DFT results

We ran DFT-r2SCAN on tetragonal Na2BaAgH5 [I4/mcm] and found that its total magnetic moment per atom is 0.00 μ_B/atom.
Experiment gives the (110) surface of ZnS (F-43m) an ionisation energy of 7.5 eV ((110) face, photoemission) and an electron affinity of 3.8 eV ((110) face, photoemission ionisation energy minus band gap). When the (110) face of zincblende zinc monosulfide [F-43m] is calculated with r2SCAN+rVV10, the ionization energy (IE) calculated with a semilocal XC functional is 6.32 eV and the E_vac − E_CBM (semilocal DFT) is 3.61 eV.